Calculated properties

* GaInN2 (C2/m): GW (G0W0 from PBE) calculated VBM–CBM gap 0.92 eV; vs measured: In0.5Ga0.5N (alloy, wurtzite, P63mc): band gap 1.75 eV (film, 295 K, optical absorption)
* hcp Nb (P63/mmc): LDA V/N 17.5 Å3/atom; vs measured: Nb (Im-3m): volume 18.56 Å³/atom (diffraction)
* Fe1 Pt1 Sr1 (Imma): PET-OMat-S (machine-learned potential) (remark: without LO-TO splitting) highest-frequency Γ mode without LO–TO splitting 185 cm^-1
* Ge5 Si5 Sn2 (P3m1), uniaxial [11-20] strain of +1%: GFN1-xTB (tight binding) V/N 24.6 Å3/atom
* Al3 Ga1 O6 (R-3), uniaxial [11-20] strain of +2%: PBE lattice constant a 4.875 angstrom, lattice parameter c 26.43 angstrom, ρ 4.462 g/cc, mean NN distance 1.886 angstrom, shortest Al nearest-neighbour distance 1.874 angstrom, distance from aluminum to the furthest atom in its first coordination sphere 2.051 angstrom
* O4 Sn1 Zn3 (P3m1): PBEsol E_f -1.32 eV/atom
* Cu3 S3 Sc1 (R-3): PBEsol E_f -0.85 eV/atom
* Ga3 In1 S4 (P3m1): SevenNet-l3i5+D3(BJ) (machine-learned potential) V/N 22.7 Å3/atom
* orthorhombic PbF2, under biaxial strain of +3.6% in the (001) plane, other dimensions fixed: GLLB-SC direction-averaged hole mass m_h (harmonic mean) 2.516 m_e
* P4 Ta1 (P4/mmm): LAK (remark: doubtful: it includes the strain energy of another functional's geometry) E_f -0.13 eV/atom
* In1 O3 Sc1 (P6_3/mmc), fixed InAlO3 cell: PBE mean NN distance 1.994 angstrom, mean bond length between the Sc site and its 5 nearest neighbours 1.945 angstrom
* Mg2ZnO3 (P-3m1), +1% biaxial strain in the (11-20) plane: PBEsol lowest zone-centre optic mode frequency (negative when imaginary) 130.6 cm^-1, average electronic part of the relative permittivity 3.748
* monoclinic Li2SO4, uniaxial [010] strain of -0.75%: PBEsol calculated E_g (direct) 6.171 eV
* Mo1 S2, sheet: PBEsol calculated E_g (direct) 1.789 eV
* Mg1 O2 Sn1 (P2_1/m), biaxially strained by -1.5% in the (001) plane: PBE+D3(BJ) conduction-band effective mass 0.61 m_e
* PtZn (R-3m): PBEsol density of states N(E) averaged over approximately E_F ± 0.2 eV 0.512 states/eV per atom, mean Fermi velocity ⟨v_F⟩ 6.874 10⁵ m/s
* Al4 Pt1 (Ccce): PBE density of states N(E) averaged over approximately E_F ± 0.4 eV 0.402 states/eV per atom, maximum phonon frequency at Γ (simulation cell) 357.6 cm^-1
* In2 S1 Se1 (Pmn2_1): LDA direction-averaged hole mass m_h (harmonic mean) 0.573 m_e
* Co1 Fe2 Ni3 Pd2 (C2/m), biaxially strained by -0.8% in the (010) plane: EAM (force field) ΔE vs. the undeformed cell 1.226 meV/atom, half-trace of the in-plane stress tensor (compression negative) -2.009 GPa
* SnGeSi14 (P-4m2): GFN1-xTB (tight binding) V/N 22.6 Å3/atom
* C4 Si1 Ti3 (P-43m): GFN1-xTB (tight binding) (remark: without LO-TO splitting) highest-frequency Γ mode without LO–TO splitting 738 cm^-1
* Al6 Nb1 Ta1 (C2/m), biaxially strained by +3.6% in the (001) plane: PET-MAD-S 1.6 (machine-learned potential) V/N 16.5 Å3/atom
* Cu2CdSnO4 (P-3m1), -3% uniaxial strain along [1-100], other dimensions held: PBEsol (remark: doubtful) density of states N(E) averaged over approximately E_F ± 0.2 eV 0.410 states/eV per atom, ΔE vs. the undeformed cell 6.030 meV/atom
* Ge1 O6 Zr2 (C222): rigid-ion Morse (force field) bulk modulus B 86 GPa
* B1 N1 (P-6m2): LDA lowest zone-centre optic mode frequency (negative when imaginary) 54.42 cm^-1
* C2 Si1 W1 (P3m1): SevenNet-l3i5 (machine-learned potential) G_Hill 44.53 GPa, Young's modulus (Voigt–Reuss–Hill average) 125.9 GPa, single-crystal elastic constant C11 347.1 GPa, single-crystal elastic constant C12 206.8 GPa, single-crystal elastic constant C13 158.6 GPa, single-crystal elastic constant C33 462.8 GPa
* Cd2 Cu3 Mg1 O6 (P3m1): MACE-MPA-0 (machine-learned potential) single-crystal elastic constant C11 116.9 GPa, single-crystal elastic constant C12 123.5 GPa, single-crystal elastic constant C13 81.84 GPa, single-crystal elastic constant C33 153.8 GPa, single-crystal elastic constant C44 13.05 GPa
* Cr2 P4 Ta1 W1 (Amm2): revTPSS density of states N(E) averaged over approximately E_F ± 0.2 eV 0.412 states/eV per atom
* Li2NiZrO4 (C2/m), -2.4% uniaxial strain along [010]: PW91 (remark: doubtful) conduction-band effective mass 2.35 m_e
* Cs2 I6 Pb1 Sn1 (P4/m): PBE calculated E_g (direct) 1.050 eV; vs measured: CsPb0.5Sn0.5I3 (alloy, Pnma): band gap 1.34 eV (film, optical absorption)
* Na2CO3 (C2/m): PBE V/N 12.0 Å3/atom; vs measured: volume 11.56 Å³/atom (295 K, diffraction)
* Cr1 Ge1 Mn1 P1 (Cm), uniaxial [100] strain of -3%: PBEsol (remark: doubtful) V/N 12.2 Å3/atom